Simulation summary

1T'-MoTe2, two-dimensional crystal, 2 ML / PBE+D3(BJ) / work function 4.4 eV; vs expt.: MoTe2 (1T' (monoclinic), P21/m): work function = 4.5 eV (film, UPS)
α-Al(001), film 6.0 angstroms in thickness / LDA / work function 4.6 eV; vs expt.: work function = 4.41 eV (fcc, (001) face)
PdTa2Se6, two-dimensional crystal / PBEsol / work function 5.1 eV
WMoN2 in I4mm, (110) surface, 8.0 Å film / PBE / work function 3.7 eV
tetragonal NiFe4(001) in I4/mmm, #139, film 21.3 angstroms in thickness / PBE / work function 3.9 eV
ordered Al0.5Ga0.5Te, Pb-for-Ga substitution (PbGa) in a sheet, 12.5% Pb doping / PBEsol / work function 4.2 eV
monoclinic SnHfS2Se2 in P2/m, #10, two-dimensional crystal, number of layers: 1 / rVV10 / work function 5.9 eV
LuMg, slab cut parallel to the (11-20) plane, thickness of about 10 Å, with substitution of the outermost Lu by Y / PBEsol / work function 3.2 eV
FeB-type TiSi(100), film 13.1 angstroms in thickness / LDA / work function 3.2 eV
hexagonal NbP(11-20) in P-6m2, #187, film 6.6 angstroms in thickness / PBEsol / work function 4.1 eV
Cu2HfP2 in P-3m1, (0001) surface, 6.1 Å film / PBE (remark: doubtful) / work function 4.1 eV
tetragonal Al2NiRh(110) in P4/mmm, #123, film 6.2 angstroms in thickness / optB88-vdW / work function 4.7 eV